According to derived from a Pourbaix diagram (r²SCAN+U, with tabulated energies of ions and oxides), Mn2ThO6 (P-31m) has a largest driving force per Mn atom to decompose in water at pH 14 from 0.6 to 1.5 V of 0.51 eV.